Computed values

With WC, we obtain for the (100) Zn2CdO3 surface in I-4m2, tetragonal (5.0 Å film) an ionization potential of 5.20 eV.

Calculations on FeNaP in P4/nmm, tetragonal with GGA-PBEsol yield an E_f of -0.53 eV/atom.

Calculations on the (010) surface of Ga2Al3AsSb4 in Cm (6.4 Å film) with PET-OMat-S (machine-learned potential) yield an E_surf of 0.53 J m-2.

With vdW-DF3-opt2, we obtain for the (110) NiIr4Ru4 surface in I4/mmm, tetragonal (11.3 Å film) (remark: doubtful: it includes the strain energy of another functional's geometry) an E_surf of 3.63 J m-2.

Calculations on monoclinic aluminium niobate with r²SCAN yield an average distance between Al and its 6 nearest neighbours of 1.909 Å.

Calculations on the (100) TaGdNaKO5 surface in P4/nmm, tetragonal (11.3 Å film) with r²SCAN yield an electron affinity (EA) of 0.80 eV.

Calculations on a magnesium substitutional on indium (site 3 of 5) in Ga2In5As2Sb5 in Cm, monoclinic (1 in 15) with r²SCAN+SOC (remark: doubtful: it includes the strain energy of another functional's geometry) yield an energy of substitution of 0.09 eV.

With r²SCAN, we obtain for the (001) Mo2V surface in I4/mmm, tetragonal (4.6 Å film) a magnetization M of 0.62 μB per atom.

With r²SCAN, we obtain for a neutral Te vacancy (next to 3 Ga and 3 In) in InGeGaTe3 in P3m1 (24-atom cell, from the pure elements) (remark: doubtful) a formation energy of 1.48 eV.

With HSE, we obtain for the (010) AgW7 surface in Cmmm, orthorhombic (8.9 Å film) a calculated energy gap of 0.00 eV.

With HSE, we obtain for a palladium substitutional on silver (next to 3 In and 6 Sr) in InAgSr in P31m, trigonal (1 in 9) an electronic density of states near the Fermi level (within about 0.4 eV) of 0.487 states/eV per atom.

Calculations on the (11-20) AgNa4I5 surface in R-3m, rhombohedral (4.5 Å film) with HSE yield an E_surf of 0.14 J m-2.

With HSE, we obtain for RbMnCl3 in P4/mbm (remark: not the ground state) a magnetization M of 1.00 μB per atom.

With N12, we obtain for Cu2AgLa8 in C2/m, monoclinic an electronic density of states near the Fermi level (within about 0.4 eV) of 1.373 states/eV per atom.

Calculations on the (10-10) surface of La4Au2Ag3 in P-3m1 (8.8 Å film) with HSE (remark: doubtful: it includes the strain energy of another functional's geometry) yield an E_surf of 0.88 J m-2.

When Bi2Te3 (rhombohedral tetradymite, R-3m) is measured, the band gap is 0.14 eV (film, 10 layers, 300 K, ARPES). Calculations on a free-standing 2D crystal of bismuth(III) telluride (Bi2Te3) in Pnma, orthorhombic (2 layers) with rVV10 yield a calculated energy gap of 0.73 eV.

Calculations on the (100) surface plane of barium sulfate (BaSO4) in Pnma, orthorhombic (13.3 Å film) with GGA-PBEsol yield an E_surf of 0.58 J m-2.

Calculations on a neutral native copper interstitial in Al3CuLa3Si2 in P31m, trigonal (27-atom cell) with GGA-PBEsol yield an electronic density of states near the Fermi level (within about 0.4 eV) of 0.425 states/eV per atom.

Calculations on a lutetium substitutional on titanium in L12 Ir3Ti in Pm-3m, cubic (1 in 8) with PET-OMat-S (machine-learned potential) yield an energy of substitution of 0.81 eV.

Calculations on Zn3Mg2S4Se in Imm2, orthorhombic with MACE-MPA-0+D3(BJ) (machine-learned potential) yield a minimum optical phonon frequency ω_min at the Γ point (imaginary modes negative) of 46.35 cm⁻¹.

Calculations on a selenium substitutional on sulfur (site 1 of 2) in Cd2OS in Cm, monoclinic (12.5% Se) with HSE yield a calculated largest spacing between adjacent energy levels near the Fermi level of 1.036 eV and a calculated electronic gap between occupied and empty levels of 1.036 eV.

With r²SCAN+rVV10, we obtain for TaNbNiSi2 in Cm an electronic density of states near the Fermi level (within about 0.4 eV) of 0.285 states/eV per atom and a mixing enthalpy with respect to Immm Nb2NiSi2 and Immm Ta2NiSi2 of -1.329 meV atom⁻¹.

With vdW-DF3-opt2, we obtain for Hg2Mg2SeTe3 in Pm, monoclinic an atomic volume of 33.0 Å^3/atom.

Calculations on TiNb2Ga2 in P4/mbm with r²SCAN yield an atomic volume of 16.6 Å^3/atom.

With r²SCAN, we obtain for the (010) Mg3S2Se surface in Immm, orthorhombic (13.2 Å film) an E_surf of 0.45 J m-2.

With HSE06+BSE, we obtain for Mg4CaSrO6 in C2/m, monoclinic a 589 nm refractive index with excitonic contributions included of 1.936.

As measured, undoped Bi2Se2Te (alloy, R-3m) has a band gap of 0.25 eV (ARPES at 10-80 K). Calculations on a ruthenium substitutional on bismuth in tetradymite-type Bi2Se2Te (1 in 14) with DD-RSH-CAM (remark: doubtful) yield a calculated largest spacing between adjacent energy levels near the Fermi level of 0.785 eV, a calculated electronic gap between occupied and empty levels of 0.785 eV and a largest local magnetic moment (spin contribution) of 0.704 Bohr magnetons.

With LDA, we obtain for the (10-10) In2La6Sb surface in P-62m, hexagonal (22.6 Å film) an electronic density of states near the Fermi level (within about 0.2 eV) of 1.459 states/eV per atom.

Calculations on WTaSSe3 in P-3m1, trigonal with optB86b-vdW yield an electronic density of states near the Fermi level (within about 0.4 eV) of 0.344 states/eV per atom.

Calculations on a neutral missing cobalt atom (site 1 of 2) in Co4B3 in C2/c, monoclinic (42-atom cell, B-rich) with GGA-PBEsol yield a formation energy of 1.19 eV.

Calculations on a neutral molybdenum-on-tellurium antisite (site 1 of 3) in MoSTe in P3m1, trigonal (36-atom cell) with rVV10 (remark: doubtful) yield a cell spin magnetic moment of 0.100 Bohr magnetons and a largest local magnetic moment (spin contribution) of 0.023 Bohr magnetons.

With GGA-PBEsol, we obtain for HgZnCd4S6 in Cm, monoclinic a threshold energy for strong absorption (10 per micrometer) of 2.465 eV, a power reflection coefficient at 589 nm of 23.06 %, an index of refraction at 589 nm of 2.806, an extinction coefficient at 589 nm of 0.321, an index of refraction at 193 nm of 1.972 and an extinction coefficient at 193 nm of 1.719.